DFT results

Q: What does r2SCAN give for LaPdPtAl [R3m]?
A: The volume is 20.9 A^3/atom.

Task: estimate the r2SCAN result for P2 Pd3 Y1 [C2/m, no. 12].
Answer: volume 16.4 A^3/atom

Task: estimate the r2SCAN+U result for O12 P4 V1 [C2/c, no. 15].
Answer: volume 12.3 A^3/atom

Q: What does r2SCAN+rVV10 give for Nb1 Ni2 Se2 Te1 [P21/m, no. 11]?
A: The volume is 21.1 A^3/atom.

Q: What does r2SCAN+rVV10 give for Ag1 Br2 Cs1 [P4/nmm, no. 129]?
A: The volume is 34.6 A^3/atom.
In the lab, Ag1 Br2 Cs1 (Cmcm) shows a volume of 33.86 Å³/atom (diffraction).

Q: What does r2SCAN give for Ge1 Mg1 Rh1 [P4/nmm, no. 129]?
A: The volume is 16.9 A^3/atom.

Q: What does r2SCAN give for L21 Co2VAl?
A: The volume is 11.7 A^3/atom.

Task: estimate the r2SCAN result for Au1 La6 N1 Pt2 [P21/c, no. 14].
Answer: volume 28.0 A^3/atom